Simulation summary

Task: estimate the rev-vdW-DF2 result for aluminum on the germanium site (AlGe) in orthorhombic GeS [Pnma] (with 25% aluminum).
Answer: lattice constant a 9.517 Å, lattice constant b 3.580 Å, lattice constant c 4.766 Å and mean distance from the doped site to its 3 nearest neighbours 2.378 Å

Task: estimate the PBE result for Ga substituting for Al (site 2 of 3) in ReAl6 [Cmcm] (1 in 24).
Answer: lattice constant a 7.637 Å, lattice constant b 6.628 Å, lattice constant c 9.061 Å, mean distance from the doped site to its 11 nearest neighbours 2.836 Å and change in volume per atom 0.050 %

Q: What does PBEsol give for C54 TiGe₂ [Fddd]?
A: The lattice constant a is 4.983 Å, the lattice constant b is 8.526 Å and the lattice constant c is 8.745 Å.
In experiments on it, a = 8.618, b = 5.037, c = 8.796 Å (powder XRD, on the paper's own axes).

Q: What does r2SCAN give for CdHgTe2 [Cm]?
A: The lattice constant a is 15.39 Å, the lattice constant b is 4.647 Å and the lattice constant c is 13.12 Å.